First-principles data

Calculations on a neutral In-on-Al antisite in InAlO3 [P63/mmc] (30-atom cell, from the pure elements) with RPBE yield an E_f of 3.67 eV.

Calculations on the W-Mo compound WMo [Cmmm] with vdW-DF-cx (remark: doubtful: it includes the strain energy of another functional's geometry) yield a ΔHf of 0.01 eV/atom.

With DFT-PBE, we obtain for N on the C site (NC) in Ti3C2F [P-4m2] (1 in 8) a near-Fermi-level density of states (DOS, window half-width ≈ 0.4 eV) of 0.701 states/eV per atom.

With DFT-PBEsol, we obtain for Ga2AlBAs4 [P3m1] a volume per atom of 20.4 Å3/atom.

With DFT-PBEsol, we obtain for Sn2CGe [P63mc] a softest optical mode frequency at q = 0 (negative if unstable) of 35.12 cm⁻¹.

With DFT-r2SCAN, we obtain for a (001)-oriented scheelite-type yttrium orthovanadate surface (8.3 Å film) a surface energy σ of 0.85 J m-2.

With DFT-r2SCAN, we obtain for a neutral Zr vacancy in Hf2Zr2C3N [R-3m] (32-atom cell, from the pure elements) an E_f of 8.87 eV.

Measurements on NaNbO3 (R-3) find a volume of 12.83 Å³/atom (diffraction). Calculations on ilmenite-type sodium niobate [R-3] with DFT-PBE yield a volume per atom of 13.3 Å3/atom.